Within GGA-PBEsol, Al1 In4 P4 Sb1 in Imm2 is found to have a volume per atom of 25.9 Å³/atom.

21R-SiC in R3m ([1-100] axis strained uniaxially by -1%) was studied in GGA-PBEsol, where its unit-cell parameter a equals 3.060 Å, its unit-cell parameter c equals 52.94 Å, its mass density equals 3.238 g cm⁻³, its average distance from each atom to its closest neighbor equals 1.877 Å, its shortest bond length from Si to its first coordination sphere equals 1.876 Å and its d_max from Si to its first coordination shell equals 1.893 Å. Measurements on unstrained SiC (21R, R3m) find a = 3.08, c = 52.89 Å. Measurements on unstrained SiC (phase not stated) find a density of 3200 kg/m³ (filament).

Si5C3 in P-4m2 (on the lattice of Ge5C3) was studied in GFN1-xTB (tight binding), where its theoretical band-gap energy equals 0.00 eV.

Within r²SCAN, O2 Sr1 in I4/mmm (at 9 gigapascals) is found to have a directional harmonic mean hole mass ⟨1/mh*⟩⁻¹ of 2.271 mₑ.

S3 Sn1 Te1 Ti1 in P3m1 was studied in HSE06 (remark: doubtful: it includes the strain energy of another functional's geometry), where its formation energy equals -0.71 eV atom⁻¹.

I4 K1 Rb3 in Cmmm was studied in r²SCAN (remark: without LO-TO splitting), where its highest optical phonon frequency at Γ equals 104 1/cm.

Within r²SCAN+D3(BJ), C26H26S2 in P-1 (at 4 GPa) is found to have a unit-cell parameter a of 4.151 Å, a unit cell dimension b of 8.904 Å, a unit-cell parameter c of 11.43 Å, a mass density of 1.638 g cm⁻³, an average distance from each atom to its closest neighbor of 1.166 Å and a shortest bond length from C to its first coordination sphere of 1.077 Å. When C26H26S2 (P-1) is measured, a = 4.584, b = 9.223, c = 12.488 Å (single crystal, 120 K, single-crystal X-ray diffraction, on the paper's own axes).

Ba1 O6 Sr5 in C2/m was studied in GGA-PBEsol (remark: doubtful), where its effective mass of electrons equals 0.50 mₑ.

Al2 Co1 Fe1 Ir2 Zr2 in P-4m2 was studied in MACE-MPA-0 (machine-learned potential), where its elastic modulus C44 equals 99.71 GPa, its Poisson's ratio (Hill) equals 0.319, its vL (polycrystal) equals 5.200 km s⁻¹, its shear sound speed (polycrystalline) equals 2.681 km s⁻¹ and its θD from elastic constants equals 361.1 K.

Cu3 Sb1 Te4 in Pmm2 (Amm2-ordered) was studied in r²SCAN, where its density of states N(E) averaged over approximately EF ± 0.4 eV equals 0.445 states/eV per atom.

Cu1 Mg4 Pd3 in Cmmm was studied in r²SCAN, where its theoretical band-gap energy equals 0.00 eV.

Within GGA-PBEsol, Fe3 Sc1 Ti2 in P4/mmm is found to have a unit-cell parameter a of 2.951 Å, a unit-cell parameter c of 8.965 Å, a mass density of 6.555 g cm⁻³ and an average distance from each atom to its closest neighbor of 2.529 Å.

Within GGA-PBEsol, Cu3 La2 O6 Y1 in C2/m (under biaxial strain of +3% in the (001) plane) is found to have a unit-cell parameter a of 16.05 Å, a unit cell dimension b of 3.822 Å, a unit-cell parameter c of 6.783 Å, a mass density of 5.280 g cm⁻³, an average distance from each atom to its closest neighbor of 1.944 Å and a shortest bond length from O to its first coordination sphere of 1.799 Å.

IrAgNi2Al4 in R-3m was studied in HSE06, where its volume per atom equals 13.3 Å³/atom.

Co7 Ru1 in I4/mmm was studied in GGA-PBEsol (remark: doubtful: it relaxed to a cell whose proportions differ from the given one's by over 8%), where its net magnetic moment μ equals 1.64 μ_B/atom.

Ba2SnOS3 in Immm was studied in SevenNet-0+D3(BJ) (machine-learned potential), where its formation energy equals -1.74 eV atom⁻¹.

Within r²SCAN, Ag3 Bi1 O4 in Amm2 is found to have a density of states N(E) averaged over approximately EF ± 0.4 eV of 0.503 states/eV per atom.

Within PET-OMAD-S (machine-learned potential), Ru3Pd3Al5In in Cmm2 (remark: without LO-TO splitting) is found to have a highest optical phonon frequency at Γ of 364 1/cm.

La1 O6 Sc2 Ti1 in R3 was studied in MACE-MPA-0 (machine-learned potential), where its formation energy equals -3.44 eV atom⁻¹.

Within r²SCAN, Al1 Bi2 In4 P3 in I-4m2 is found to have a volume per atom of 29.2 Å³/atom.

Co3Pt in I4/mmm was studied in GGA-PBEsol, where its formation energy equals -0.04 eV atom⁻¹.

Within SOGGA, Mn2 Pb2 S1 Te3 in C2/m (lattice fixed to that of Pb2Cd2STe3) is found to have a maximum atom-resolved spin moment of 4.368 μB.

Within rVV10, C2H3P in Cmc2_1 (at 1.5 gigapascals) is found to have a lowest zone-center optical phonon frequency (negative if imaginary) of 91.42 1/cm.

As6 Cu6 Hf2 Ta1 in P-31m was studied in r²SCAN, where its volume per atom equals 16.7 Å³/atom.